Computed values

K2Al2O9P2 (No. 2) was studied in HSE06 hybrid DFT, where its computed E_gap equals 6.7 eV.
Within HSE06 hybrid DFT, RaCe2VO5 (Immm) is found to have a computed E_gap of 1.2 eV.
KCeGeS4 (P21) was studied in HSE06 hybrid DFT, where its computed E_gap equals 3.2 eV.
SnAuSr2 (No. 11) was studied in r2SCAN meta-GGA, where its computed E_gap equals 0.0 eV.
Within HSE06 hybrid DFT, ScCuSrS3 (No. 12) is found to have a computed E_gap of 1.4 eV. In experiments on ScCuSrS3 (Cmcm), the band gap is 2.24 eV (powder, diffuse reflectance).
Within HSE06 hybrid DFT, Fr4HBr3 (No. 65) is found to have a computed E_gap of 3.8 eV.
Within r2SCAN meta-GGA, In2Zr4CO (No. 164) is found to have a computed E_gap of 0.0 eV.
Within HSE06 hybrid DFT, PdLa5Se8 (No. 82) is found to have a computed E_gap of 1.5 eV.
CaCr4S8 (R-3m) was studied in HSE06 hybrid DFT, where its computed E_gap equals 0.0 eV.
Within HSE06 hybrid DFT, Ti3HfSi4 (No. 6) is found to have a computed E_gap of 0.0 eV.
FeCu2Se4 (No. 74) was studied in HSE06 hybrid DFT, where its computed E_gap equals 0.0 eV.
TiGeTe (P4/nmm) was studied in HSE06 hybrid DFT, where its computed E_gap equals 0.0 eV.
Within HSE06 hybrid DFT, AgKPS3 (No. 12) is found to have a computed E_gap of 2.5 eV.
ErGdCs2Te4 (No. 164) was studied in HSE06 hybrid DFT (remark: 4f levels left out), where its computed E_gap equals 1.9 eV.
GeP2S6 (No. 146) was studied in HSE06 hybrid DFT, where its computed E_gap equals 1.8 eV.
NpRbS2 (No. 194) was studied in r²SCAN+rVV10, where its computed E_gap equals 0.5 eV.
YSi4B18C (No. 12) was studied in HSE06 hybrid DFT, where its computed E_gap equals 2.1 eV.
Ta5VW2 (I4/mmm) was studied in r2SCAN meta-GGA, where its computed E_gap equals 0.0 eV.
Within HSE06 hybrid DFT, Mg2AgK3F9 (No. 12) is found to have a computed E_gap of 2.6 eV.
Within HSE06 hybrid DFT, SnZn5Ir6 (No. 71) is found to have a computed E_gap of 0.0 eV.
ZnMg3O4 (No. 47) was studied in GW (G0W0 from r²SCAN), where its computed E_gap equals 5.9 eV.
Mn2Na2O3 (No. 96) was studied in r²SCAN+U, where its computed E_gap equals 1.3 eV.
AlYSe3 (No. 8) was studied in HSE06 hybrid DFT, where its computed E_gap equals 2.1 eV.
In2BaTe4 (No. 87) was studied in r²SCAN+rVV10, where its computed E_gap equals 1.2 eV.
monoclinic zirconia (No. 14) was studied in GW (G0W0 from r²SCAN), where its computed E_gap equals 5.6 eV. As measured, ZrO2 (P21/c) has a band gap of 5.5 eV.
Within HSE06 hybrid DFT, HfRb2As2S6 (No. 147) is found to have a computed E_gap of 2.6 eV.
RhFeCa (No. 74) was studied in r2SCAN meta-GGA, where its computed E_gap equals 0.0 eV.
Ir2NiGe4 (No. 12) was studied in r2SCAN meta-GGA, where its computed E_gap equals 0.0 eV.
Within HSE06 hybrid DFT, Sr2Cu2ZnO2Se2 (I4/mmm) is found to have a computed E_gap of 1.9 eV. Experiment gives it a band gap of 2.16 eV (powder, diffuse reflectance).
Fr5CuO2Se (P4/mmm) was studied in HSE06 hybrid DFT, where its computed E_gap equals 1.5 eV.
Within HSE06 hybrid DFT, YAsSe4 (No. 2) is found to have a computed E_gap of 1.3 eV.
TiPu2Tl2S6 (No. 12) was studied in HSE06 hybrid DFT, where its computed E_gap equals 1.2 eV.